Computed values

crystal, symmetry, functional, cell volume per atom [Å³ per atom], experiment
triclinic Tl3B3S10, P-1, r²SCAN, 23, volume = 21.79 Å³/atom (diffraction)
rhombohedral Y2MgAl3, R-3m, r²SCAN, 21, -
monoclinic arsenic trioxide (As2O3), Pc, r²SCAN+D4, 14, As2O3 (P21/c): volume = 15.30 Å³/atom (diffraction)
orthorhombic Cs5AuSe3, Cccm, r²SCAN+rVV10, 45, -
Y4MgP3, P63/mmc, r²SCAN, 26, -
tetragonal ThNiP, I41md, BEEF-vdW, 19, -
cubic copper(I) sulfide, -, GGA-PBE, 14, Cu2S (P43212): volume = 15.02 Å³/atom (diffraction)
tetragonal Cd2GeSiAs4, I-4, r²SCAN+rVV10, 24, -
tetragonal Cs2NiF5, P4/mmm, PBE+U, 22, -
orthorhombic V2Pt, Cmcm, GGA-PBE, 15, -
trigonal CsCrH3, P3121, r²SCAN, 16, -
tetragonal ZnNi2O4, P4122, r²SCAN+U, 10, -
rhombohedral La2NiGeO6, R-3, r²SCAN+U, 12, -
H2SiO2, P4332, r²SCAN, 10, -
orthorhombic NaEuHf2O6, Cmmm, r²SCAN, 13, -
hexagonal FeWN2, P63/mmc, r²SCAN, 10, -
tetragonal RbKCu2Se4, P4/m, r²SCAN, 27, -
monoclinic Sr8Fe2As2S7, C2/m, r²SCAN+rVV10, 26, -
triclinic Li2VIO7, P-1, r²SCAN+U, 11, -
LaCrGe3, P63/mmc, r²SCAN, 20, "volume = 19.20 Å³/atom (295 K, diffraction)"
HfRh2Be, Fm-3m, r²SCAN, 14, -
tetragonal KTlMnCl6, I-4, r²SCAN+U, 28, -
rhombohedral HgVO3, R-3, r²SCAN+U, 18, -
NiFe2O2F4, C2/m, r²SCAN+rVV10, 11, -